DFT results

At the PBE level, tetragonal WSi2 (space group I4/mmm) (-1.5% uniaxial strain along [100]) shows an average volume per atom of 13.6 Å³ per atom. Measurements on unstrained WSi2 (I4/mmm) find a volume of 13.48 Å³/atom (diffraction). According to PBE, Fe7Co3Pd3Ni (space group P4mm, #99) (+2.4% (001) biaxial strain) (remark: doubtful: the average over energy may be far from the value at the Fermi level itself, and can even change the other way) has a D(E) averaged from about 0.4 eV below to about 0.4 eV above E_F of 0.955 states/eV per atom and a spin polarization near E_F of -69.00 %. At the HSE06 level, ordered Mg0.75Zn0.25S (space group P4/mmm, #123) (pressure: 6 GPa) shows a computed smallest direct gap of 2.918 eV. At the PBE level, GeO2 (space group C2/c, #15) (-0.8% (001) biaxial strain) shows a conduction-band effective mass of 0.48 m_0. At the TPSS level, RbKNb2O6 (space group P4/mmm) (+1.6% uniaxial strain along [001], other dimensions held) shows a computed smallest direct gap of 1.593 eV. According to PBEsol, Nd2CuO4 (space group I4/mmm, #139) has a D(E) averaged from about 0.2 eV below to about 0.2 eV above E_F of 1.634 states/eV per atom, a spin polarization near E_F of 95.44 % and a max. atomic spin moment m_s of 2.721 μ_B. Experiment gives Nd2CuO4 (I4/mmm) an ordered moment of 1.3 μB (for Nd, 0.4 K, neutron diffraction). According to PBEsol, ordered W0.375Mo0.625N (space group Pm, #6) (remark: doubtful: it includes the strain energy of another functional's geometry) has a formation energy from the elements of -0.56 eV/atom. At the PBEsol level, ordered Sn0.5Si0.5C (space group R3m, #160) (in the PbSiC2 lattice) shows a frequency of the lowest Γ-point optical mode (negative values denote imaginary frequencies) of 169.6 1/cm.